When cubic Fe3GaC (Pm-3m, cubic) is calculated with MACE-MPA-0 (machine-learned potential) (remark: without LO-TO splitting), the top zone-centre optical mode is 590 1/cm.
We ran SevenNet-l3i5 (machine-learned potential) on trigonal MgHgZnTe3 (P3m1, trigonal) (remark: without LO-TO splitting) and found that its top zone-centre optical mode is 173 1/cm.
We ran GFN1-xTB (tight binding) on Ga5NP3As (Cm) (remark: without LO-TO splitting) and found that its top zone-centre optical mode is 398 1/cm.
We ran PET-OMAD-S (machine-learned potential) on Sc4YN5 (I4/mmm) (remark: without LO-TO splitting) and found that its top zone-centre optical mode is 650 1/cm.
We ran DFT-r2SCAN on TaNb (Cmmm) (on the lattice of TaW) (remark: without LO-TO splitting) and found that its top zone-centre optical mode is 180 1/cm.
When HfZrS4 (P2/m) (on the lattice of HfTiS4) is calculated with PBE+D3(BJ) (remark: without LO-TO splitting), the top zone-centre optical mode is 352 1/cm.
We ran GFN1-xTB (tight binding) on InP (ε_biax = +1% in the (001) plane) (remark: without LO-TO splitting) and found that its top zone-centre optical mode is 329 1/cm. Experimentally, InP (F-43m) has a highest zone-centre phonon of 304 cm⁻¹ (at room temperature, by Raman scattering, on a single crystal).
When 3C-SiC (F-43m) (+1% biaxial strain in the (001) plane) is calculated with DFT-PBEsol (remark: without LO-TO splitting), the top zone-centre optical mode is 779 1/cm. Experimentally, unstrained SiC (3C (zinc blende), F-43m) has a highest zone-centre phonon of 797.5 cm⁻¹ (292 K, FTIR reflectance).